Calculated properties

Within GGA-PBEsol, SrMgO2 (space group P4/mmm, #123) is found to have a Debye temperature (elastic) of 567.0 K.

GaBAs2 (space group P-4m2, #115) was studied in GGA-PBEsol, where its Debye temperature (elastic) equals 440.4 K.

Measurements on Ru (P63/mmc) find a Debye temperature of 600 K (hexagonal). Within LDA, hexagonal close-packed Ru is found to have a Debye temperature (elastic) of 581.5 K.

Within PET-OMAD-S (machine-learned potential), Pt2TeS (space group Fmmm, #69) is found to have a Debye temperature (elastic) of 163.8 K.

In experiments on Na (P63/mmc), the Debye temperature is 159 K (hcp, calorimetric). Within GGA-PBE, Na (space group P63/mmc, #194) is found to have a Debye temperature (elastic) of 197.1 K.

PdCuSn2 (space group P-3m1, #164) was studied in GGA-PBEsol, where its Debye temperature (elastic) equals 248.6 K.

Within GGA-PBEsol, KLaS2 (space group R-3m, #166) is found to have a Debye temperature (elastic) of 281.4 K.

Within GGA-PBEsol, MoRuRhAl (space group P4mm, #99) is found to have a Debye temperature (elastic) of 497.6 K.

NiB (space group Pnma, #62) was studied in GGA-PBEsol, where its Debye temperature (elastic) equals 681.2 K.

In experiments on Lu (P63/mmc), the Debye temperature is 166 K (hcp, calorimetric). hcp Lu was studied in GGA-PBEsol, where its Debye temperature (elastic) equals 200.8 K.

Na3LiCl4 (space group Pm-3m, #221) was studied in GGA-PBEsol, where its Debye temperature (elastic) equals 332.1 K.

In the lab, CdS (P63mc) shows a Debye temperature of 219 K. Within PET-OMAD-S (machine-learned potential), zincblende CdS is found to have a Debye temperature (elastic) of 212.7 K.

Within r²SCAN, Al2AsP (space group R-3m, #166) is found to have a Debye temperature (elastic) of 488.9 K.

ScYAlN3 (space group P3m1) was studied in r²SCAN, where its Debye temperature (elastic) equals 731.8 K.

Within GGA-PBEsol, MgZn2Se3 (space group I-4m2, #119) is found to have a Debye temperature (elastic) of 257.9 K.

In the lab, NbAs (Weyl semimetal phase, I41md) shows a Debye temperature of 450 K (single crystal, calorimetric, thermal relaxation calorimetry). Within GGA-PBEsol, NbAs (space group P63/mmc) is found to have a Debye temperature (elastic) of 364.6 K.